## Nb₅Se₄ [I4/m], uniaxial [100] strain of -0.75%
DFT (PBEsol) results
V/N: 18 Å^3/atom

## NbCo₃Si₅ [I-4m2]
PET-OMat-S (machine-learned potential) results
V/N: 14 Å^3/atom

## Fe₃Co₃Pd₄ [P3m1]
HSE06 hybrid DFT results
V/N: 14 Å^3/atom

## Ti3Ni4Ge2Si2 [Immm], +1% biaxial strain in the (001) plane
DFT (PBEsol) results
V/N: 13 Å^3/atom

## SmTi₂AlN [P4/mmm], under an applied pressure of 3 GPa
SevenNet-0 (machine-learned potential) results
V/N: 17 Å^3/atom

## MnAgCu₂ [R-3m], under an applied pressure of 5 GPa
r2SCAN meta-GGA results
V/N: 13 Å^3/atom

## CsGeI₂Br [Pmmm]
PET-MAD-S 1.6 (machine-learned potential) results
V/N: 39 Å^3/atom

## Sc₄ZrN₅ [I4/m], biaxial ε_∥ = -1%, (100) plane
HSE06 hybrid DFT results
V/N: 11 Å^3/atom

## In2Ga3P5 [Imm2], -0.8% biaxial strain in the (100) plane
DFT (PBEsol) results
V/N: 22 Å^3/atom

## Ti₄O₅ [I4/m], biaxial ε_∥ = +2%, (100) plane
DFT (PBEsol) results
V/N: 10 Å^3/atom

## In₃S₄ [P-43m]
r2SCAN meta-GGA results
V/N: 28 Å^3/atom
measured: In3S4 (Fd-3m): volume 22.02 Å³/atom (diffraction)

## Mo2SSe3 [Pmm2]
rev-vdW-DF2 results
V/N: 20 Å^3/atom

## CAl₄Cl₆O [R3m], under an applied pressure of 1 GPa
r²SCAN+D3(BJ) results
V/N: 24 Å^3/atom

## MnNi2 [Cmcm]
MEAM (force field) results
remark: not the ground state
V/N: 11 Å^3/atom

## Cu₄AsN₇ [R3]
DFT (PBEsol) results
V/N: 11 Å^3/atom

## NaCl-type tin(II) selenide
DFT (PBEsol) results
V/N: 26 Å^3/atom
measured: volume 27.27 Å³/atom (diffraction)

## V₄Zr [I4/m]
r2SCAN meta-GGA results
V/N: 15 Å^3/atom

## ScAgSi₂ [P4/nmm]
OFR2 results
V/N: 17 Å^3/atom

## MgIrLi2 [I4/mmm]
PET-MAD-S 1.6 (machine-learned potential) results
V/N: 14 Å^3/atom

## RhCo2Ni [Pmm2], -0.75% biaxial strain in the (001) plane
DFT (PBEsol) results
V/N: 11 Å^3/atom

## CdAs2 [I4122], +1% biaxial strain in the (110) plane
WC results
V/N: 25 Å^3/atom

## ordered Sn₀.₂Ge₀.₂Si₀.₆ [C2/m]
r2SCAN meta-GGA results
V/N: 23 Å^3/atom

## alpha-antimony tritelluride
HSE06+D3 results
V/N: 32 Å^3/atom
measured: volume 31.97 Å³/atom (302 K, diffraction)

## Ta₂Nb₂MoP₅ [P-6m2], uniaxial [11-20] strain of -0.75%
DFT (PBEsol) results
V/N: 15 Å^3/atom